Calculated properties

compound & space group & system & method & result & measured \\
\hline
GeSiTe₃ & R3̄ & temperature: 300 & r2SCAN+rVV10 & lattice thermal conductivity in its best direction at 300 K by the Boltzmann equation in r2SCAN 1.06 W/(m K); mean lattice thermal conductivity with one isotope of each element at 300 K by the Boltzmann equation in r2SCAN 0.88 W/(m K); share of the heat-carrying phonons' scattering that is by four-phonon collisions at 300 K by the Boltzmann equation in r2SCAN 18.7 %; free path beyond which half of the heat is carried at 300 K by the Boltzmann equation in r2SCAN 16.0 nm; lattice thermal conductivity along a at 300 K by the Boltzmann equation in r2SCAN 1.06 W/(m K); lattice thermal conductivity along b at 300 K by the Boltzmann equation in r2SCAN 1.06 W/(m K) & - \\
Zr2OsIrSb2 & P-4m2 & (112) surface & r²SCAN & surface energy 1.62 J/m2 & - \\
Na2GaAlSn4 & P21 & temperature: 300 & Boltzmann equation in r2SCAN & mean lattice thermal conductivity at 300 K by the Boltzmann equation in r2SCAN 1.18 W/(m K); lattice thermal conductivity in its worst direction at 300 K by the Boltzmann equation in r2SCAN 1.03 W/(m K); ratio of the best direction's lattice thermal conductivity to the worst's at 300 K by the Boltzmann equation in r2SCAN 1.31; mean width of the phonons, as a share of their frequency, at 300 K by the Boltzmann equation in r2SCAN 2.80 %; share of the lattice thermal conductivity that is tunnelling between modes at 300 K by the Boltzmann equation in r2SCAN 10.06 % & - \\
ZnBeS2 & Cm & - & HSE & volume 17.0 Å³/atom & - \\
ZnBeSeS & R3m & - & r2SCAN+rVV10 & net moment 0.00 μB/atom & - \\
Ga & Pnnm & (110) surface & r²SCAN & surface energy 0.55 J/m2 & Ga (Cmce): mean surface energy = 0.77 J/m² (293 K) \\
Sb₂TeS₂ & Pnma & - & r2SCAN+rVV10 & energy of formation -0.23 eV/atom & - \\
ScSbTe & P4/nmm & - & r²SCAN & bulk modulus 68 GPa & - \\
CdAl2S4 & Pc & - & r2SCAN, Reuss's bound at 300 K & Reuss bulk modulus at 300 K by r2SCAN 37.9 GPa & CdAl2S4 (I-4): bulk modulus = 41.2 GPa (powder, 300 K, synchrotron X-ray diffraction in a diamond anvil cell) \\
CsHo₂Te₃ (cesium holmium telluride) & P3̄m1 & - & r²SCAN & energy of formation -1.59 eV/atom & - \\
Bi₂O(SeO₄)₂ & C2/m & (203̄) surface & r²SCAN & surface energy 0.32 J/m2 & - \\
Sr₂RhVO₆ (strontium rhodium vanadium oxide) & I4/m & - & r²SCAN & volume 11.6 Å³/atom & - \\